DFT results

According to MACE-MPA-0+D3(BJ) (machine-learned potential), CsRbSn2O3 (R-3m) (+3.6% shear strain between [1-100] and [0001]) has an E(ε) − E(0) of 1.044 meV/atom and a shear stress of 0.362 GPa.
According to r2SCAN-L, SrIrNi (#74) (under uniaxial strain of -1.6% in the [100] direction) has a mean density of states in a window of roughly ±0.2 eV centred on EF of 0.685 states/eV per atom.
According to BLYP, LiZrIrSn (#216) has a computed VBM–CBM gap of 1.46 eV.
According to HSE06+D3(BJ), InGa2Se3 (C2/m) has a computed Eg^dir of 1.873 eV.
According to PBEsol, ReCu2Zn (#123) has a mean density of states in a window of roughly ±0.4 eV centred on EF of 0.458 states/eV per atom, a modulus of rigidity (Hill average) of 58.85 GPa, a Young's modulus E in the Hill approximation of 160.6 GPa, an elastic stiffness coefficient c11 of 335.0 GPa, an elastic stiffness coefficient c12 of 140.6 GPa and an elastic stiffness coefficient c13 of 159.5 GPa.
According to LDA, H4GeNBr3 (R3) (remark: doubtful: it relaxed to a cell whose proportions differ from the given one's by over 8%) has a harmonic mean of the directional hole effective masses of 0.076 m₀.
At the SevenNet-l3i5 (machine-learned potential) level, Ca2SeF2 (#164) shows a modulus of rigidity (Hill average) of 32.01 GPa, a Young's modulus E in the Hill approximation of 80.37 GPa, an elastic stiffness coefficient c11 of 86.58 GPa, an elastic stiffness coefficient c12 of 29.44 GPa, an elastic stiffness coefficient c13 of 39.60 GPa and an elastic stiffness coefficient c33 of 108.4 GPa.
At the PBEsol level, PuGa2 (#191) shows an enthalpy of formation of -0.51 eV/atom. As measured, it has a formation enthalpy of -0.6562 eV/atom (solution calorimetry).
According to WC, B2 MnPd (#221) (-2.4% isotropic strain within the (001) plane) (remark: not the ground state) has a cell volume per atom of 14.6 A^3/atom. Experimentally, unstrained MnPd (Pm-3m) has a volume of 15.63 Å³/atom (diffraction).
At the r2SCAN+D3(BJ) level, SiP (#12) shows a computed Eg^dir of 1.271 eV. Measurements on SiP (Cmc21) find a band gap of 1.71 eV.
According to r²SCAN, MnPt2Sn (#225) has a cell volume per atom of 16.5 A^3/atom.
According to PET-OMat-S (machine-learned potential), K3Ag2AuAs2 (#11) has a modulus of rigidity (Hill average) of 8.52 GPa, a Young's modulus E in the Hill approximation of 22.59 GPa, a highest Γ-point phonon frequency of the simulation cell of 224.4 cm-1, a relative energy E_rel (reference: C2/m ordering) of 3.752 meV/atom, a Poisson's ratio νH in the Hill approximation of 0.326 and a polycrystalline P-wave velocity of 2.603 km s⁻¹.
According to r²SCAN, BaYSe2H (#123) has an electron band mass of 0.45 m₀.
At the r²SCAN level, Ba2Bi2O5 (#14) (at a pressure of 4.5 GPa) shows a longest O bond length in the first coordination shell of 2.253 angstrom and a ΔV/V of -7.423 %.
At the PET-OMAD-S (machine-learned potential) level, CoIr3 (#221) (-2.4% isotropic strain within the (001) plane) shows a cell volume per atom of 12.8 A^3/atom.
According to r²SCAN, Cd3ZnS2Te2 (R3m) has a bulk modulus B0 of 51 GPa.